DFT results

Cu3Au-type Pt3V, cell parameters taken from FePt3 | PBEsol | mean Fermi velocity 2.697 10⁵ m/s | spin polarisation near the Fermi level 72.97 % | largest spin moment on one atom 1.369 μB | Drude plasma energy (mean over directions) 4.586 eV | resistivity times mean free path, ρλ (mean over directions) 8.525 10⁻¹⁶ Ω m²; vs experimental value: unstrained Pt3V (phase not stated): ordered moment 1 μB (for V, 1.7 K, atomically ordered)
B2 ScAg (Pm-3m) | rev-vdW-DF2 (remark: doubtful) | mean Fermi velocity 4.417 10⁵ m/s
B2 CoFe (Pm-3m) | r2SCAN (remark: doubtful) | mean Fermi velocity 6.549 10⁵ m/s
ScLa3 (#44) | PBEsol | mean Fermi velocity 2.159 10⁵ m/s
SnCuO2 (#99), (001) biaxial strain, ε = -2.4% | r2SCAN+D3(BJ) | mean Fermi velocity 5.281 10⁵ m/s | energy relative to the unstrained cell 19.15 meV/atom | mean in-plane stress, positive in tension -7.469 GPa
FePt2Ni (P4/mmm), +2% uniaxial strain along [001] | PBEsol | mean Fermi velocity 3.430 10⁵ m/s | spin polarisation near the Fermi level -54.15 % | largest spin moment on one atom 3.114 μB | energy relative to the unstrained cell 3.017 meV/atom | uniaxial stress, positive in tension 3.893 GPa
rock-salt EuO, +1% axial strain along [111] at fixed cross-section | LDA | mean Fermi velocity 1.370 10⁵ m/s | largest spin moment on one atom 6.670 μB; vs experimental value: unstrained EuO (rock salt, Fm-3m): ordered moment 6.9 μB (for Eu)
PdCoOS (R3m) | PBE | mean Fermi velocity 3.046 10⁵ m/s
Sb (Pm-3m) | optB88-vdW | mean Fermi velocity 15.22 10⁵ m/s
dhcp Al (#194) | r2SCAN+rVV10 (remark: doubtful) | mean Fermi velocity 13.53 10⁵ m/s
IrMnCoSi (F-43m) | PBE | mean Fermi velocity 5.832 10⁵ m/s | largest spin moment on one atom 3.240 μB
Gd2SeP (#166), (0001) biaxial strain, ε = +1.5% | r2SCAN | mean Fermi velocity 6.065 10⁵ m/s | largest spin moment on one atom 6.808 μB
Cu3Au-type ZnPt3 | PW91 (remark: doubtful) | mean Fermi velocity 3.835 10⁵ m/s
Cu2Zn (#139) | PBEsol (remark: doubtful) | mean Fermi velocity 11.74 10⁵ m/s
AgCo2Ta (#123) | PBEsol | mean Fermi velocity 4.213 10⁵ m/s
Se (#12) | LDA | mean Fermi velocity 5.816 10⁵ m/s
SiAl2 (#164), cell parameters taken from GaAl2 | PBE (remark: doubtful) | mean Fermi velocity 12.37 10⁵ m/s
BiCd2 (#191) | LAK | mean Fermi velocity 9.508 10⁵ m/s
AlFeCo2 (#225), cell parameters taken from Co2FeSi | WC | mean Fermi velocity 5.965 10⁵ m/s | largest spin moment on one atom 2.664 μB; vs experimental value: CoFe0.5Al0.5 (Pm-3m): ordered moment 2.68 μB (film, 10 nm, for Fe, 300 K, XMCD sum rules)
Fe2PdNi (P4/mmm), +3% biaxial strain in the (001) plane, other dimensions held | PBEsol (remark: doubtful) | mean Fermi velocity 4.425 10⁵ m/s
OsTi (#221), cell parameters taken from HfOs | PBEsol (remark: doubtful) | mean Fermi velocity 5.105 10⁵ m/s
Hf2SiGe (#47), cell parameters taken from Ti2SiGe | PBE (remark: doubtful) | mean Fermi velocity 5.671 10⁵ m/s
AuPd3 (#221), cell parameters taken from Cu3Au | PBEsol+SOC | mean Fermi velocity 3.490 10⁵ m/s
SnSiSb2 (#123) | PBEsol (remark: doubtful) | mean Fermi velocity 9.843 10⁵ m/s
Zn3Au (#221) | PBEsol | mean Fermi velocity 12.96 10⁵ m/s
Co2P (#225), cell parameters taken from Ir2P | PBEsol | mean Fermi velocity 3.319 10⁵ m/s | largest spin moment on one atom 0.000 μB
PbFeRu2 (#225) | AM05 | mean Fermi velocity 3.555 10⁵ m/s | shear modulus (Hill average) 78.11 GPa | Young's modulus (Hill average) 208.3 GPa | elastic constant C11 288.8 GPa | elastic constant C12 168.0 GPa | elastic constant C44 92.80 GPa
PdSb (P63/mmc), started as wurtzite | r2SCAN (remark: doubtful) | mean Fermi velocity 6.736 10⁵ m/s
AuCu3-type Sn3Y (#221) | optB88-vdW | mean Fermi velocity 6.685 10⁵ m/s
BaGd (Pm-3m) | r2SCAN | mean Fermi velocity 4.007 10⁵ m/s | largest spin moment on one atom 7.035 μB
CdSb (#123) | PBEsol (remark: doubtful) | mean Fermi velocity 10.04 10⁵ m/s
half-Heusler NiErSb, (001) biaxial strain, ε = -0.75% | PBEsol | mean Fermi velocity 0.938 10⁵ m/s | largest spin moment on one atom 2.633 μB | energy relative to the unstrained cell 1.490 meV/atom | mean in-plane stress, positive in tension -1.622 GPa